DFT results

MACE-MPA-0 (machine-learned potential) gives NbVN2 (Pmm2, No. 25) (under uniaxial strain of -1% in the [100] direction) a volume of 10 Å³/atom.

PBE gives Mn2Fe2PtNi5 (P4mm) (+1% uniaxial strain along [001]) a volume of 12 Å³/atom.

LDA predicts that Ba3PbTa2O9 (P-3m1, No. 164) has a volume of 15 Å³/atom.

PET-MAD-S 1.6 (machine-learned potential) gives InGaO3 (Cm, No. 8) ((010) in-plane biaxial strain of -0.8%) a volume of 12 Å³/atom. Measurements on unstrained InGaO3 (P63/mmc) find a volume of 11.42 Å³/atom (diffraction).

PET-MAD-S 1.6 (machine-learned potential) predicts that Ti5Nb (Pmmm) (-1.2% biaxial strain in the (010) plane) (remark: doubtful: it relaxed to a cell whose proportions differ from the given one's by over 8%) has a volume of 17 Å³/atom.

PBEsol gives AuScSe2 (P3m1) (remark: doubtful) a volume of 25 Å³/atom.

PBE predicts that Pb2TiSnO6 (Fm-3m) (+2% uniaxial strain along [110]) has a volume of 13 Å³/atom.

PET-OMat-S (machine-learned potential) gives CuCo2InO4 (C2/m, No. 12) ((001) in-plane biaxial strain of -1%) a volume of 11 Å³/atom.

PBEsol predicts that Ca2TiNbO6 (P4/mmm) has a volume of 12 Å³/atom.

MACE-MPA-0 (machine-learned potential) gives K2SiO3 (C2/c, No. 15) a volume of 19 Å³/atom. As measured, K2SiO3 (P21/c) has a volume of 16.80 Å³/atom (diffraction).

PBEsol predicts that layered hexagonal AlN has a volume of 10 Å³/atom. Measurements on AlN (P63mc) find a volume of 10.43 Å³/atom (diffraction).

LDA gives Y2InN3 (P-3m1, No. 164) a volume of 13 Å³/atom.

PBE predicts that In2NP (R3m) has a volume of 21 Å³/atom.

r2SCAN gives ordered PtSi0.25Ge0.75 (Pm, No. 6) ((100) in-plane biaxial strain of +3%) a volume of 17 Å³/atom.

PBE predicts that H-LaBO3 (P21/m) has a volume of 13 Å³/atom. In the lab, LaBO3 (P21/m) shows a volume of 12.86 Å³/atom (diffraction).

PBE gives C14 Laves phase TiFe2 (remark: doubtful) a volume of 13 Å³/atom. When TiFe2 (P63/mmc) is measured, the volume is 13.00 Å³/atom (diffraction).

MACE-MPA-0 (machine-learned potential) gives Rh3Si2 (P-3m1, No. 164) a volume of 14 Å³/atom.

PBEsol predicts that BaPbZr2O6 (I4mm, No. 107) ((001) in-plane biaxial strain of -0.8%) has a volume of 14 Å³/atom.

PBE predicts that B4N3P (Cm) has a volume of 7 Å³/atom.

PBE gives Co2SiGe (Pmc21) (-1.6% uniaxial strain along [100]) a volume of 12 Å³/atom.

LDA predicts that ZrTaNbN3 (Imm2, No. 44) ((001) in-plane biaxial strain of +1.2%) has a volume of 11 Å³/atom.

r2SCAN+rVV10 gives Sn2BiTaO6 (Pmm2, No. 25) a volume of 16 Å³/atom.

MACE-MPA-0 (machine-learned potential) gives Cu6Sn5 (C2/c, No. 15) ((001) in-plane biaxial strain of -1.5%) a volume of 18 Å³/atom. Experiment gives unstrained Cu6Sn5 (C2/c) a volume of 17.78 Å³/atom (diffraction).

PBE predicts that HfO2 (P42/nmc, No. 137) has a volume of 11 Å³/atom. Experimentally, HfO2 (P21/c) has a volume of 11.53 Å³/atom (diffraction).